Simulation summary

With GGA-PBE, we obtain for NbTaHf2C4 [No. 74] (Imma ordering, 46% unlike pairs) an average volume per atom of 12 Å3/atom.
Calculations on ScInAl2N4 [P1] (P1 order with 56% unlike pairs) with PET-MAD-S 1.6 (machine-learned potential) yield an average volume per atom of 12 Å3/atom.
With PET-OMAD-S (machine-learned potential), we obtain for TiHfSi2 [No. 31] (-2.25% biaxial strain parallel to (001)) an average volume per atom of 15 Å3/atom.
With r2SCAN meta-GGA, we obtain for Cu [No. 225] an average volume per atom of 11 Å3/atom. Experiment gives it a volume of 11.81 Å³/atom (diffraction).
Calculations on Sn2Pd2TiZr [No. 115] (P = 6 GPa) with r2SCAN meta-GGA yield an average volume per atom of 20 Å3/atom.
With optB88-vdW, we obtain for WS2 [No. 194] an average volume per atom of 18 Å3/atom. Measurements on it find a volume of 17.68 Å³/atom (diffraction).
Calculations on Al4ScBN6 [No. 156] (P = 4.5 GPa) with GGA-PBEsol yield an average volume per atom of 10 Å3/atom.
With PBE+D3(BJ), we obtain for Sr2OSe [No. 166] an average volume per atom of 23 Å3/atom.
Calculations on Al4PAs2Sb [No. 160] ([0001] axis strained uniaxially by -0.5%) with MACE-MPA-0 (machine-learned potential) yield an average volume per atom of 24 Å3/atom.
Calculations on InAuPdPt [No. 25] (-1% biaxial strain parallel to (001)) with PET-OMat-S (machine-learned potential) yield an average volume per atom of 17 Å3/atom.
With GGA-PBE, we obtain for AlGa5P6 [No. 6] an average volume per atom of 21 Å3/atom.
Calculations on HfZrN2 [Amm2] with GGA-PBEsol yield an average volume per atom of 12 Å3/atom.